First-principles data

When PdSeS (P21/c, monoclinic) is calculated with PBEsol, the volume is 19.7 Å³/atom.
Measurements on NbSi2 (P6222) find a volume of 14.60 Å³/atom (diffraction). When C40 NbSi2 (P6222, hexagonal) is calculated with PBEsol, the volume is 14.4 Å³/atom.
We ran LDA on Au3Cu2BiIn2Sn (P3m1, trigonal) and found that its volume is 21.3 Å³/atom.
We ran LDA on Cd2ZnSeTe2 (Imm2, orthorhombic) and found that its volume is 28.8 Å³/atom.
When ordered Ga0.6Al0.4As0.4Sb0.6 (R3m, rhombohedral) is calculated with PET-MAD-S 1.6 (machine-learned potential), the volume is 26.4 Å³/atom.
We ran PBE on CsRbSe3 (Cmc21, orthorhombic) and found that its volume is 38.1 Å³/atom.
We ran PBEsol on Al2Co (P-3m1, trigonal) and found that its volume is 13.3 Å³/atom.
We ran MACE-MPA-0 (machine-learned potential) on SiGe3 (Cm) and found that its volume is 23.7 Å³/atom.
When CeNi2GaAs (Fmm2, orthorhombic) is calculated with SevenNet-0 (machine-learned potential), the volume is 16.8 Å³/atom.
When Na2S3 (Cmc21) is calculated with vdW-DF-cx, the volume is 20.9 Å³/atom.
We ran MACE-MPA-0 (machine-learned potential) on Mg4ZnO5 (C2/m) and found that its volume is 9.7 Å³/atom.
When W3CrO12 (Pmm2, orthorhombic) is calculated with PBE, the volume is 14.0 Å³/atom.
When Pb3Cd2Se5 (C2/m, monoclinic) is calculated with r²SCAN, the volume is 26.9 Å³/atom.
When Lu2GaAlO6 (R3) is calculated with PBEsol, the volume is 11.2 Å³/atom.
We ran PBEsol on ordered MgS0.5Se0.25Te0.25 (P3m1, trigonal) and found that its volume is 25.8 Å³/atom.
We ran PBE on ordered Ba0.5Ca0.5TiO3 (P4/mmm, tetragonal) and found that its volume is 12.4 Å³/atom.